DFT results

* MoSi2-type Ti<sub>2</sub>Pd, Sc atom occupying a Ti lattice site, 1 in 18: r2SCAN+SOC density of states within about 0.4 eV of the Fermi energy 0.705 states/eV per atom
* Hf<sub>3</sub>Cu (space group P4/mmm, tetragonal), (110) surface plane, 6.6 Å film: rev-vdW-DF2 work function Φ 4.11 eV
* La<sub>2</sub>Pt<sub>3</sub>NiIn<sub>2</sub> (space group P3m1, trigonal), neutral Ni-on-Pt antisite (next to 3 In, 4 La, 1 Ni and 3 Pt), 32-atom cell: DFT (PBEsol) density of states within about 0.4 eV of the Fermi energy 0.532 states/eV per atom
* InGaN<sub>2</sub> (space group Pc, monoclinic), neutral Ga vacancy defect (site 1 of 2), 32-atom cell: HISS calculated largest energy gap near the Fermi level 0.990 eV, calculated E<sub>LUMO</sub> − E<sub>HOMO</sub> 0.990 eV, net spin magnetization integrated over the cell 3 μB, maximum site-projected spin moment 0.706 μB; vs experimental value: In0.5Ga0.5N (alloy, wurtzite, P63mc): band gap = 1.75 eV (film, 295 K, optical absorption)
* NpPd<sub>3</sub> (space group P6<sub>3</sub>/mmc, hexagonal), (0001) surface plane, 16.5 Å film: DFT (PBEsol) net spin moment 0.85 Bohr magnetons per atom
* Hf<sub>2</sub>ZrS<sub>2</sub>Se<sub>4</sub>, neutral S-on-Se antisite (next to 2 Hf and 1 Zr) in a sheet, 27-atom cell: HISS valence band maximum below the vacuum level 6.78 eV
* VCr<sub>5</sub>W<sub>2</sub> (space group C2, monoclinic): DFT (r2SCAN) mass density 11.05 g/cm^3, mean nearest-neighbour distance 2.517 angstrom, cell length a 5.104 angstrom, b-axis length 8.293 angstrom, c lattice constant 5.113 angstrom, lattice parameter β (conventional cell) 109.5 °
* TaRh<sub>2</sub>, (001) film, about 12 Å thick: DFT (PBEsol) calculated electronic band gap 0.00 eV